{"formula": "Ga3P2Sb", "sg": "P-4m2", "xc": "DFT-HSE06", "theoretical band-gap energy [eV]": 1.14, "experiment": "Ga3P2Sb (alloy, F-43m): band gap = 1.7 eV (film, spectroscopic ellipsometry)"}
{"formula": "In3GaSb4", "sg": "P-4m2", "xc": "DFT-r2SCAN", "atomic volume [Å^3/atom]": 33.6}